| compound | space group | system | theory | volume per atom [Å3/atom] | observed |
|---|---|---|---|---|---|
| Sc2AsS | R-3m, #166 | - | r2SCAN | 19.1 | - |
| CdHg5S2Se4 | P1, #1 | (001)-plane biaxial strain: +1% | Stillinger-Weber (force field) | 27.3 | - |
| TaTiGe | I4/mmm, #139 | - | SevenNet-l3i5 (machine-learned potential) | 16.2 | - |
| MnW2Co3Pt3Ni3 | P-1, #2 | - | MACE-MPA-0 (machine-learned potential) | 13.1 | - |
| infinite-layer SrCuO2 | P4/mmm | +0.8% biaxial strain in the (001) plane | LDA | 12.6 | - |
| Hf3ZrTi2Au3Cu3 | Cmm2, #35 | +2.4% strain applied along the [001] axis | HSE06 | 17.5 | - |
| BeZn2STe2 | P63mc | - | HSE06 | 23.7 | - |
| ordered Cd0.25Hg0.25Zn0.5O | R3m, #160 | - | SevenNet-0 (machine-learned potential) | 14.9 | - |
| Ti2Ni | I4/mmm, #139 | (001)-plane biaxial strain: +2.4% | PBEsol | 14.4 | unstrained Ti2Ni (Fd-3m): volume = 14.94 Å³/atom (diffraction) |
| Sb2O3 | P21/c | -3.6% biaxial strain in the (010) plane | rVV10 | 16.5 | unstrained Sb2O3 (Fd-3m): volume = 17.10 Å³/atom (diffraction) |
| Ra2ZnWO6 | Fm-3m, #225 | - | HSE06 | 14.0 | - |
| BaAu2P4 | Fddd, #70 | (010)-plane biaxial strain: +1% | PET-MAD-S 1.6 (machine-learned potential) | 23.6 | unstrained BaAu2P4 (Fddd): volume = 22.54 Å³/atom (293 K, diffraction) |
| aluminum monosulfide | P63/mmc, #194 | - | HSE06+D3 | 22.1 | - |
| NaMgAu2In2 | P-3m1, #164 | - | OFR2 | 20.3 | - |
| Au2AgZn | P4/mmm, #123 | at 6 gigapascals | HISS | 15.9 | - |
| ordered Zr0.5Ti0.5Zn2 | F-43m, #216 | - | LDA | 14.8 | - |
| ordered MoSi0.5Ge1.5 | Amm2, #38 | - | PET-MAD-S 1.6 (machine-learned potential) | 14.6 | - |
| MgZn2In2O6 | R3m, #160 | (11-20)-plane biaxial strain: -1% | MACE-MPA-0 (machine-learned potential) | 13.1 | - |
| Au2SnSb | R-3m | - | BEEF-vdW | 24.8 | - |
| Zn2CdS2Se | Cmc21, #36 | - | AM05 | 22.1 | - |
| TiWS2Te2 | P-6m2 | -2% uniaxial strain along [11-20] | rVV10 | 22.7 | - |
| TiTaNbRh | F-43m, #216 | - | LDA | 15.4 | - |
| Ga8Sb7As | F-43m | - | PET-MAD-S 1.6+D3(BJ) (machine-learned potential) | 27.7 | - |
| LiAgTe | Cmme, #67 | - | r2SCAN | 27.0 | - |